formula; space group; experimental value; method; calculated band gap [eV]
CsPb₂Br₅; I4/mcm; optical gap 3.8 eV (powder, diffuse reflectance onset); HSE06@PBE; 3.83